DFT results

Formula, Symmetry, System, Functional, Remark, Result, measured
α-SeO2, -, -, r2SCAN+D4, -, calculated least direct gap 4.32 eV, -
C15 Co2Nb, -, -, PBE+D3, -, lattice constant a 6.660 Å, a = 6.777 Å (MgCu2 type)
antifluorite SnMg2, Fm-3m, -, AM05, -, energy of formation -0.17 eV per atom, "formation enthalpy = -76.57 kJ/mol, or -0.2645 eV/atom"
ThMn12-type Be12Ti, -, -, rev-vdW-DF2, -, bulk modulus 127 GPa, "bulk modulus = 136 GPa (ceramic, ultrasonic velocity)"
rock-salt LiH, -, -, PBE0, "of the electrons alone, at long wavelengths", refractive index 1.99; birefringence 0.000, "refractive index = 1.9847 (at 589.2 nm, 298 K, prism refraction)"
corundum-type V2O3, -, -, r2SCAN0, in its own antiferromagnetic order, net moment 0.00 μB per atom, -
cubic Sc2O3, -, -, RPBE, -, energy of formation -3.36 eV per atom, formation enthalpy = -455.4 kcal/mol (298 K)
C15 Pt2Er, -, -, B3LYP, -, volume 19.0 Å³ per atom, volume = 18.11 Å³/atom (diffraction)
PbSiO3, P2/c, -, HSE06, -, calculated least direct gap 4.36 eV, -
layered Cs3Sb2I9, -, at the r2SCAN+rVV10 geometry, HISS, -, calculated least direct gap 2.01 eV, -
filled skutterudite Fe4LaSb12, -, -, vdW-DF3-opt2, -, longitudinal speed of sound 4.62 km/s; transverse speed of sound 2.72 km/s; Debye temperature 316 K, "longitudinal speed of sound = 4.6 km/s (skutterudite, 298 K, 99% dense), transverse speed of sound = 2.71 km/s (skutterudite, 298 K, 99% dense), Debye temperature = 331 K (filled skutterudite, 298 K, diffraction, framework atoms (Fe, Sb) only, Debye model applied to room-temperature Uiso, atomic displacement parameters)"
delta-PbCsI3, Pnma, -, vdW-DF-cx, -, lattice constant a 10.399 Å; lattice constant b 4.763 Å; lattice constant c 17.704 Å, "a = 10.455, b = 4.801, c = 17.773 Å (powder X-ray diffraction, on the paper's own axes)"
AuTeI, P21/c, -, PBE+D3, -, volume 31.6 Å³ per atom, volume = 32.36 Å³/atom (diffraction)
chalcopyrite ZnGeP2, -, -, LAK, -, volume 20.7 Å³ per atom, volume = 20.05 Å³/atom (diffraction)
Al5Co2, P63/mmc, -, LAK, -, volume 13.7 Å³ per atom, volume = 13.67 Å³/atom (diffraction)
cubic Laves phase Rh2La, -, -, r2SCAN0, -, energy of formation -0.91 eV per atom, -